Simulation summary

Sn₂Pb₂Se₂TeS [No. 123], 1:1 superlattice
functional: SevenNet-l3i5 (machine-learned potential)
volume per atom: 30 Å³ per atom

AlAg [No. 123], 3:3 superlattice
functional: PBE
volume per atom: 17 Å³ per atom
experiment: AlAg (R-3m): volume 17.18 Å³/atom (diffraction)